Calculated properties

At the DFT-r2SCAN level, Ag2InF5 [Cmcm] (+0.5% biaxial strain in the (010) plane) shows an average electron effective mass of 0.51 mₑ. According to PET-OMat-S (machine-learned potential), GaYSc5N7 [#160] has a C44 of 91.40 GPa, a Poisson's ratio (Hill) of 0.258, a polycrystalline longitudinal sound velocity of 8.190 km/s, a polycrystalline shear wave velocity of 4.677 km/s and a θD^el of 681.2 K. At the PBEsol+DMFT level, Mn2CoPt2Pd3 [Amm2] (on the lattice of Mn2CoPt2Ni3) shows a calculated electronic band gap of 0.00 eV. At the DFT-PBEsol level, GaCrCo2O6 [#146] (+0.8% isotropic strain within the (0001) plane) shows a calculated electronic band gap of 0.29 eV. According to rev-vdW-DF2, 1T'-TaTe2 [#12] (at 1.5 GPa) has an atomic volume of 25.5 Å³ per atom. Experimentally, TaTe2 (C2/m) at ambient pressure has a volume of 26.32 Å³/atom (diffraction). At the DFT-HSE06 level, Cd4Hg2S3Se3 [#156] (-0.8% isotropic strain within the (0001) plane) shows a strain perpendicular to the (0001) plane of 0.675 %. According to DFT-PBEsol, HfMgSi2O7 [#5] has an atomic volume of 11.4 Å³ per atom. According to rVV10, CH4N2S [#14] has an atomic volume of 11.6 Å³ per atom. Experimentally, it has a volume of 11.88 Å³/atom (diffraction). According to optPBE-vdW, cinnabar (HgS) [P3221] (at 2 GPa) has a calculated electronic band gap of 1.11 eV. When HgS (cinnabar (alpha), P3121) at ambient pressure is measured, the band gap is 2.1 eV (direct). At the r2SCAN+rVV10 level, TaZr3Se8 [#164] shows a ρ_calc of 6.072 g cm⁻³, a mean nearest-neighbour distance of 2.669 angstrom, an a-axis length of 3.719 angstrom, a unit cell dimension c of 24.80 angstrom and an average distance from the Zr site to its 6 nearest neighbors of 2.679 angstrom. At the DFT-r2SCAN level, ordered LaTa0.5Nb0.5O4 [#5] (-0.8% isotropic strain within the (100) plane) shows an atomic volume of 13.7 Å³ per atom. At the DFT-r2SCAN level, Sr2SnP2 [Immm] shows a ρ_calc of 4.589 g cm⁻³, a mean nearest-neighbour distance of 2.788 angstrom, an a-axis length of 4.429 angstrom, a unit-cell parameter b of 6.342 angstrom, a unit cell dimension c of 9.171 angstrom and an average distance from the P site to its 9 nearest neighbors of 3.068 angstrom. According to MACE-MPA-0 (machine-learned potential), Cu4N [#221] (lattice fixed to that of Co4N) has a bulk modulus of 257 GPa. At the r2SCAN+rVV10 level, SnNiCu2 [#123] (under uniaxial strain of -1.5% in the [110] direction) shows a density of electronic states g(E) within roughly 0.2 eV on either side of the Fermi level of 0.404 states/eV per atom, an average vF of 7.627 10⁵ m/s, a strain energy per atom of 1.721 meV/atom and an applied uniaxial stress (σ > 0 for tension) of -2.980 GPa. At the DFT-r2SCAN level, Cd3BeMg2Se6 [#156] shows an average electron effective mass of 0.17 mₑ. According to PBEsol+DMFT, ZrNi2Sb [P63/mmc] has a long-time d-shell moment in the paramagnet (maximum over sites) of 0.082 μB, a maximum equal-time d-shell moment of 0.973 μB and an effective mass enhancement of 1.228.